DFT results

r2SCAN meta-GGA predicts that Dy2Ti2O7 in P21 has a ΔE_f of -3.68 eV/atom.

r2SCAN meta-GGA gives orthorhombic NaMnB4 in Pbam, orthorhombic a volume per atom of 9.3 Å³/atom.

r2SCAN+U gives triclinic Cu4ZnTa2SbO12 in P1, triclinic a density of 7.61 g/cm^3.

r2SCAN meta-GGA gives tetragonal ScZr4N5 in I4/m, tetragonal a phonon-limited resistivity at 300 K along the most conductive direction (r2SCAN, with any spin-orbit correction) of 13.05 μΩ cm.

r2SCAN, without spin-orbit coupling, over all directions predicts that monoclinic Y5Si3O12N in P21/m, monoclinic has a m_e* of 1.98 mₑ.

r2SCAN+U predicts that monoclinic KV4O9 in Pc, monoclinic has a G of 26 GPa and an elastic modulus (E) of 62 GPa.

HSE06 hybrid DFT gives rhombohedral HfGe4S6 in R3c, rhombohedral a calculated E_g of 1.67 eV.

r2SCANh predicts that rhombohedral ZnInPTe in R3m, rhombohedral has a calculated direct gap E_g^dir of 1.39 eV and a density of 5.21 g/cm^3.

Boltzmann equation in r2SCAN predicts that half-Heusler titanium cobalt antimonide has an off-diagonal fraction κ_OD/κ_L at 300 K (BTE, r2SCAN) of 0.00 %, an anisotropy factor κ_lat(max)/κ_lat(min) at T = 300 K from the BTE with the r2SCAN meta-GGA of 1.00, a κ_lat along the lowest-conductivity axis (T = 300 K, BTE, r²SCAN) of 24.97 W m⁻¹ K⁻¹, a r2SCAN BTE mode-averaged phonon linewidth normalized by frequency at 300 K of 0.40 % and a κ_l,avg (300 K, phonon BTE, r2SCAN) of 24.97 W m⁻¹ K⁻¹. Experimentally, it has a thermal conductivity of 25 W/(m K) (300 K).

Boltzmann equation in r2SCAN gives CsTlZrTe3 in P21/c (temperature: 300) a r2SCAN BTE mode-averaged phonon linewidth normalized by frequency at 300 K of 8.59 %.

r2SCAN+rVV10 predicts that cubic bismuth telluroiodide (BiTeI) in F-43m, cubic has a G of 8 GPa and an elastic modulus (E) of 21 GPa.

r2SCAN meta-GGA gives monoclinic Tm2O2(O2) in C2/m, monoclinic a volume per atom of 12.1 Å³/atom.

r2SCAN meta-GGA predicts that the (10-12) face of hexagonal scandium monoselenide (ScSe) in P63/mmc, hexagonal has a surface energy γ of 0.89 J/m2.

r2SCAN meta-GGA predicts that tetragonal LiZn2InS4 in I-42m, tetragonal (carriers: holes, per-atom: 0.1) has a r2SCAN superconducting transition temperature at a doping of 0.1 holes per atom of 0.0 K, a r2SCAN superconducting transition temperature from anisotropic theory with 0.1 holes per atom of 0.0 K, a λ (r2SCAN, 0.1 holes/atom) of 0.26 and a logarithmic average frequency of the Eliashberg function α²F(ω) from r2SCAN with 0.1 doped holes per atom of 13.3 meV.

HSE06+D3 predicts that rhombohedral germanium nitride (Ge3N4) in R-3m, rhombohedral has a calculated direct gap E_g^dir of 3.93 eV and a density of 6.08 g/cm^3. Measurements on Ge3N4 (phase not stated) find a density of 5.25 g/cm³ (300 K).

r2SCAN+rVV10 gives tetragonal Cs2NiSe16 in P42/nbc, tetragonal a G of 11 GPa and an elastic modulus (E) of 27 GPa.

DFT (PBEsol) predicts that ZrNbC2 in P4/nmm has an ω_ln of 28.1 meV, a defect-free London length λ_L of 50 nm, a coherence length ξ of the defect-free superconductor of 46 nm, a superconducting gap variation over the Fermi surface of 66 % and a λ⟨ω²⟩ of 1329 meV².

r2SCAN meta-GGA predicts that α-quartz silica in P3221, trigonal (temperature: 600) has a lattice thermal conductivity along [001] at 600 K obtained by solving the BTE with r2SCAN force constants of 3.95 W m⁻¹ K⁻¹.

r2SCAN with the gap of HSE06, with independent particles gives Na2GdYSe4 in R-3m (gap: HSE06, wavelength: 193, period: 100, width: 30, height: 150) a film refractive index at 193 nm of 2.55 and an extinction coefficient k of the film at 193 nm of 1.62.

r2SCAN, intrinsic part, bands filled at 300 K gives tetragonal TaW2 in I4/mmm, tetragonal a r2SCAN spin Hall conductivity with spin polarization parallel to the spin current of 13 ħ/e S/cm and a spin Hall conductivity (r2SCAN) of -683 ħ/e S/cm.

HSE06, with a shift set by hand gives HP3-silicon disulfide (wavelength: 248, thickness: 2000, diameter: 50, bias: 3, gap: HSE06, bands: semilocal, shift: 0.4) (remark: with an input set by hand) a calculated bandgap of the photodiode absorber of 4.68 eV.

HSE06 hybrid DFT predicts that monoclinic LiSc(CN2)2 in C2/m, monoclinic (remark: without LO-TO splitting) has a highest-frequency Γ mode without LO–TO splitting of 2122 1/cm.

r2SCAN meta-GGA predicts that the (131) face of orthorhombic zinc tantalate has an E_vac − E_VBM of 7.32 eV.

Meep, on r2SCAN gives cubic KTaSb2O6 in Pa-3, cubic (gap: own, wavelength: 193, period: 100, width: 30, height: 150) a wire-grid extinction ratio (ER) at λ = 193 nm of 20.7 dB and a pass-axis transmittance of the wire grid at 193 nm of 29 %.